First-principles data

compound  space group  case  experiment  method  remark  result
Ca$_{2}$PdCd intermetallic  Amm2  (010) surface, 4.2 Å thick film  -  PET-OMat-S (machine-learned potential)  -  surface energy per unit area 0.52 J/m^2
YLuSi2O7  C2  -  -  DFT (r2SCAN)  -  ΔH$_{f}$ -3.54 eV atom⁻¹
NiAl$_{2}$ intermetallic  Immm  (001) surface, 4.0 Å thick film  -  DFT (LDA)  -  near-Fermi-level density of states (DOS, window half-width ≈ 0.2 eV) 0.711 states/eV per atom
InGaSeTe  R3m  atomically thin sheet, 2L  -  PBE+D3(BJ)  -  cleaving energy 0.33 J/m^2
stannite-type Cu$_{2}$CdSnSe$_{4}$  -  substitutional vanadium on the Sn site, substitution level 1/4  -  MACE-MPA-0 (machine-learned potential)  -  substitution energy -0.22 eV
indium scandium oxide (InScO$_{3}$)  P3m1  (11$\bar{2}$0) surface, 11.8 Å thick film  -  DFT (PBEsol)  -  calculated E$_{g}$ 2.16 eV
Sb$_{3}$GaSe$_{4}$Te$_{2}$  Cm  atomically thin sheet, 2L  -  r2SCAN+D3(BJ)  doubtful  IP 4.81 eV
wurtzite ZnSe  -  (10$\bar{1}$0) surface, 14.0 Å thick film  ZnSe (F-43m): electron affinity 4.09 eV (300 K)  DFT (PBEsol)  -  conduction band minimum below the vacuum level 4.25 eV
Ga₂InAlO₆  P3̄m1, No. 164  -  -  MS2  -  calculated E$_{g}$ 2.11 eV
Ga-I  -  -  -  DFT (PBE)  -  near-Fermi-level density of states (DOS, window half-width ≈ 0.2 eV) 0.225 states/eV per atom; Fermi-surface average of v$_{F}$ 7.473 10⁵ m/s
FeB-type TiSi  -  (010) surface, 9.1 Å thick film  -  DFT (PBE)  -  average nearest-neighbor distance ⟨d$_{NN}$⟩ 2.460 Å; slab thickness between the outermost nuclei 7.501 Å; min. internuclear distance 2.381 Å
zinc-blende SiGe  -  (110) surface, H-passivated thin film, t = 15.7 Å  -  LAK  -  IP 4.70 eV
hexagonal GeO$_{2}$  -  (0001) surface, 7.6 Å thick film  -  HSE06@PBE  -  conduction band minimum below the vacuum level 5.20 eV
Ti$_{2}$HfCN$_{2}$  I4/mmm  neutral H in an interstitial position (H$_\text{i}$), supercell of 30 atoms  -  DFT (PBE)  -  maximum host-atom displacement 0.221 Å
BiSbTe3  C2/m  -  -  PBE+D3(BJ)  -  unit-cell parameter a 20.11 Å; b 4.327 Å; cell parameter along the c axis 7.503 Å; volumetric mass density 7.314 g cm⁻³; average nearest-neighbor distance ⟨d$_{NN}$⟩ 3.044 Å; ∠(a, c) of the conventional cell 97.12 °
HfSeTe  P3m1  atomically thin sheet, 1L  -  PBE+D3(BJ)  -  cleaving energy 0.46 J/m^2
SrMg2Bi2  P-3m1  (11-20) surface, 9.7 Å film  -  HSE06@PBE  -  conduction band minimum below the vacuum level 3.17 eV
GeSiN$_{2}$O  Cm  neutral Ge vacancy (V$_\text{Ge}$), supercell of 30 atoms  -  DFT (LDA)  -  net magnetic moment of the simulation cell (spin only) 4 Bohr magnetons; maximum spin magnetic moment on a single atom 0.395 Bohr magnetons
MgCdSi$_{2}$As$_{4}$  I$\bar{4}$  -  -  SevenNet-0 (machine-learned potential)  -  speed of sound (shear waves, polycrystal) 2.178 km/s; elastic-constant Debye temperature T$_{D}$ 250.8 K
NbPO$_{5}$  P4/nmm  -  NbPO5 (P4/n): volume 11.97 Å³/atom (diffraction)  SevenNet-l3i5+D3(BJ) (machine-learned potential)  -  V/N 12.4 Å³ per atom
lanthanum yttrium oxide (La$_{3}$YO$_{6}$)  Pm  -  -  SevenNet-l3i5+D3(BJ) (machine-learned potential)  -  ΔH$_{f}$ -3.53 eV atom⁻¹
Cd$_{5}$Se$_{4}$Te  I$\bar{4}$m2  (100) surface, 4.5 Å thick film  CdSe0.8Te0.2 (alloy, P63mc): band gap 1.56 eV (film, optical absorption)  DFT (PBE)  -  calculated minimum vertical band gap 1.643 eV
Mo$_{2}$S$_{3}$Se  Pm  atomically thin sheet, 4L  -  rVV10  doubtful  conduction band minimum below the vacuum level 5.84 eV
Fe$_{3}$PtPd$_{2}$ intermetallic  P4/mmm  (110) surface, 5.8 Å thick film  -  DFT (PBE)  -  magnetic moment per atom 1.77 μ_B/atom